| compound | space group | method | volume [Å³ per atom] | expt. |
|---|---|---|---|---|
| monoclinic AlNaSSe | C2/c, #15 | DFT-r2SCAN | 23 | - |
| orthorhombic BNa3O3 | Cmc21, #36 | DFT-r2SCAN | 12 | BNa3O3 (P21/c): volume 12.18 Å³/atom (diffraction) |
| rhombohedral Ga4GeS4Si | R3m, #160 | DFT-r2SCAN | 22 | - |
| La2NiN2 | I4/mmm | r²SCAN+rVV10 | 17 | - |